According to GGA-PBEsol, Al4Pd2SrBa in Amm2, no. 38 has a bulk modulus of 55 GPa. At the HSE level, ordered Mg0.2Cd0.8S in R3m, no. 160 (biaxial ε_∥ = -3.6%, (11-20) plane) shows a lowest optical phonon at the zone centre (negative if imaginary) of 29.40 cm⁻¹. According to r²SCAN+D3(BJ)-ATM, Mo2SiP in P4mm, no. 99 has a density of states within about 0.2 eV of the Fermi level of 0.337 states/eV per atom, a mean Fermi velocity of 5.331 10⁵ m/s, a Drude plasma energy (mean over directions) of 4.752 eV, a Drude plasma energy (in the basal plane) of 4.678 eV, a Drude plasma energy (along c) of 4.897 eV and a resistivity times mean free path, ρλ (mean over directions) of 13.19 10⁻¹⁶ Ω m². According to GGA-PBEsol, Be2Na2AsP in C2/m, no. 12 has a hole mass (harmonic mean over directions) of 0.366 m_e, a shear modulus (Hill average) of 37.75 GPa, a Young's modulus (Hill average) of 90.40 GPa, a highest zone-centre vibration of the computed cell of 641.7 cm⁻¹, an energy of mixing from NaBeP and NaBeAs in the P63/mmc structure of 2.618 meV/atom and a Poisson's ratio (Hill average) of 0.197. As measured, Mg3N2 (Ia-3) has a band gap of 2.8 eV. At the LC-ωPBE level, Mg3N2 in P6_3/mmc, no. 194 shows a calculated smallest direct gap of 7.841 eV. At the ωB97X level, Al2Mg2Te4Se in P-3m1, no. 164 (under uniaxial strain of -1% in the [1-100] direction) shows a calculated smallest direct gap of 6.105 eV. At the r²SCAN level, Ni4RhTa in F-43m, no. 216 shows a lowest optical phonon at the zone centre (negative if imaginary) of 121.5 cm⁻¹. According to rVV10, AuAsSe in Cm has a formation energy of 0.01 eV per atom. According to GGA-PBEsol, InN (under uniaxial strain of -0.8% in the [11-20] direction) has a lowest optical phonon at the zone centre (negative if imaginary) of 82.82 cm⁻¹. In experiments on WB2 (P6/mmm), the volume is 8.03 Å³/atom (diffraction). According to OFR2, AlB2-type WB2 has a volume of 8.8 Å³ per atom. At the GGA-PBEsol level, Au2Rb2Se3S in Amm2, no. 38 shows a formation energy of -0.58 eV per atom. According to BLYP, CaPdAg4 in F-43m has a formation energy of -0.29 eV per atom. According to HSE, Ca6Te2S3Se in C2, no. 5 (same cell size and shape as Sr6Te2S3Se) has a calculated smallest direct gap of 3.256 eV. According to HSE, L21 InPd2Mn has a volume of 16.5 Å³ per atom. According to AM05, MgNbCo2 in P4/mmm has a volume of 13.9 Å³ per atom. According to GGA-PBEsol, MnP-type ZrTe in Pnma has a density of states within about 0.4 eV of the Fermi level of 0.482 states/eV per atom. At the MACE-MPA-0 (machine-learned potential) level, NiZnRuTa in Pmmm, no. 47 shows a lowest optical phonon at the zone centre (negative if imaginary) of 88.58 cm⁻¹. According to r²SCAN, Cr2Ba3S6 in I4/mmm, no. 139 has a volume of 25.3 Å³ per atom. At the PET-OMat-S+D3(BJ) (machine-learned potential) level, Ga2In2Te5Se in Cm shows a formation energy of -0.29 eV per atom. According to LDA, GaAlS3 in R32 has a hole mass (harmonic mean over directions) of 0.580 m_e. At the HSE level, Al5Nb3 in Fmm2, no. 42 shows a density of states within about 0.2 eV of the Fermi level of 0.508 states/eV per atom. According to r²SCAN-L, ordered MnIn0.5Ga0.5 in P4/mmm, no. 123 (same cell size and shape as Ti2InGa) has a net magnetic moment of 1.70 μB per atom. According to revTPSS, CaTiAu2Ge in I-4m2 has a formation energy of -0.47 eV per atom. At the PET-MAD-S 1.6 (machine-learned potential) level, VGaO4 in Cmcm, no. 63 shows a bulk modulus of 109 GPa. At the r²SCAN+D4 level, CaBeSi2N4 in I-4 (remark: without LO-TO splitting) shows a highest zone-center phonon frequency of 900 cm⁻¹. At the HSE level, CuZnCsSe2 in Cmme, no. 67 shows a formation energy of -0.88 eV per atom. At the rVV10 level, ordered W0.5Mo0.5Se2 in Cm, no. 8 (remark: without LO-TO splitting) shows a highest zone-center phonon frequency of 317 cm⁻¹. According to LDA, HgAs2 in P-3m1, no. 164 has an elastic constant C44 of 19.62 GPa, a Poisson's ratio (Hill average) of 0.329, a longitudinal speed of sound in a polycrystal of 2.923 km/s, a transverse speed of sound in a polycrystal of 1.476 km/s and an elastic Debye temperature of 177.2 K. At the LDA level, Al3GaP3Sb in Cm, no. 8 shows a volume of 21.8 Å³ per atom. At the r²SCAN level, Al3InAsSb3 in R3m, no. 160 (remark: doubtful: the gap is so narrow that the bands may be inverted) shows a hole mass (harmonic mean over directions) of 0.156 m_e. At the HSE level, AuAgNa2Se2 in P-6m2, no. 187 shows a calculated band gap of 0.00 eV. According to CAM-B3LYP, FeLaF6 in Fm-3m, no. 225 has a bulk modulus of 82 GPa.